Computed values

According to r²SCAN, CaNi₂Si₃ (P4mm, tetragonal) has a volume of 15.0 Å³ per atom.

According to r²SCAN+rVV10, CrTiNb2O8 (Imm2) has a volume of 10.9 Å³ per atom.

According to r²SCAN, Ca₂ThMn₄Si₄ (I4/mmm, tetragonal) has a net magnetic moment of 0.00 μB per atom.

At the r²SCAN+rVV10 level, NaNi₂BeAs (I4/mmm, tetragonal) shows a volume of 13.6 Å³ per atom.

According to r²SCAN, CuAlCl₄ (P4̄2c, tetragonal) has a calculated least direct gap of 3.21 eV. Experiment gives it an optical gap of 4.39 eV (powder, diffuse reflectance).

According to r²SCAN+U, BaMnF₄ (Cmc2₁, orthorhombic) has a formation energy of -3.58 eV per atom.

At the r²SCAN level, B2 NaCl (Pm3̄m, cubic) shows a calculated band gap of 4.91 eV. As measured, NaCl (Fm-3m) has a band gap of 8.97 eV.

According to r²SCAN, BeH₂ (I4̄2d, tetragonal) has a calculated band gap of 5.14 eV.

According to r²SCAN, FeO(OH) (I4₁md, tetragonal) has a net magnetic moment of 0.00 μB per atom.

According to HSE06, CsAlTiO4 (F-43m) has a net magnetic moment of 0.00 μB per atom.

At the r²SCAN level, Cs₂LaReO₆ (Fm3̄m, cubic) shows a volume of 16.5 Å³ per atom.

At the PBE level, CsBaLuI₆ (P3̄1c, trigonal) shows a calculated least direct gap of 3.86 eV.

At the PBE level, LuTa4B5 (Imma) shows a formation energy of -0.73 eV per atom.

At the r²SCAN+U level, CoMnO₂ (Pmn2₁, orthorhombic) shows a net magnetic moment of 0.00 μB per atom.

According to r²SCAN+D4, La₃TeS₂Br₃ (P2₁/m, monoclinic) has a mass that the first step gives off as Br of 18.8 %.

At the PBE level, PrMn2SiC (Cmcm) shows a bulk modulus of 138 GPa.

According to r²SCAN, TaAlB₄ (P6/mmm, hexagonal) has a density of 7.90 g/cm³, an energy above competing phases of 46 meV/atom, a cohesive energy of 6.43 eV/atom and a states at Fermi level of 0.11 per eV per atom.

According to HSEsol, defect stannite HgIn₂Te₄ has a formation energy of -0.40 eV per atom.

At the vdW-DF3-opt2 level, Mg₂Ga₂S₅ (P3̄m1, trigonal) shows a density of 3.20 g/cm³ and an energy above competing phases of 5 meV/atom.

At the a learned potential, on a structure that the potential relaxed and DFT didn't level, NaRu₃Rh₃Ge₄ (P6̄m2, hexagonal) shows a volume by a learned potential, on a structure that it relaxed and DFT didn't of 15.12 Å³ per atom, a formation energy by a learned potential, on a structure that it relaxed and DFT didn't of -0.293 eV per atom and an energy above rivals by a learned potential, on a structure that it relaxed and DFT didn't of 108 meV per atom.

According to PBEsol+DMFT at 600 K with a fixed double counting, Ti₂Fe₃Al (P6₃/mmc, hexagonal) (double counting: fixed, kelvin: 600) has a magnetic ions' share of the states at the poorer edge of the gap by DMFT, taken as 0 if there is no gap or a wide band sets it of 0.0 %.

At the PBE level, Cu3Au-type Pt₃Zn shows a shear modulus of 66.8 GPa and a Young's modulus of 181 GPa.

At the r²SCAN level, HfNbSnB (P6̄m2, hexagonal) shows a density of 9.59 g/cm³, an energy above competing phases of 48 meV/atom, a cohesive energy of 6.14 eV/atom and a states at Fermi level of 0.29 per eV per atom.

According to r²SCAN+rVV10, CsTaS₃ (P6₃mc, hexagonal) has a density of 4.96 g/cm³, an energy above competing phases of 13 meV/atom and a cohesive energy of 5.03 eV/atom.

According to PBE+U, Li3Fe2O5 (C2/m) has a largest atomic moment of 3.74 μB, a magnetisation of 0.00 T and a lead of parallel spins over the best other order of -55 meV per magnetic atom.

At the AFQMC on cohesion (against r²SCAN) level, AlPO₄ (Cmcm, orthorhombic) shows a correction by AFQMC to the cohesive energy of 0.00 eV per atom.

At the r²SCAN level, AgInF₄ (P2₁/c, monoclinic) shows a volume of 14.7 Å³ per atom.

According to PBE, Cs₁₂Au₂S₅ (Imm2, orthorhombic) has an energy above competing phases of 24 meV/atom.

At the PBE level, Mg₂Au (Pnma, orthorhombic) shows a volume of 19.5 Å³ per atom. In the lab, Mg2Au (Pnma) shows a volume of 19.01 Å³/atom (diffraction).

According to r²SCAN, Fe₂Ge₂O₇ (C2/m, monoclinic) has a largest atomic moment of 3.87 μB, a magnetisation of 0.00 T and a lead of parallel spins over the best other order of -84 meV per magnetic atom.

According to r²SCAN, K₃FeO₄ (Fmm2, orthorhombic) has a mass that the first step gives off as O2 of 4.5 %.

At the PBE level, ZrSi2N4 (Imma) shows a bulk modulus of 230 GPa.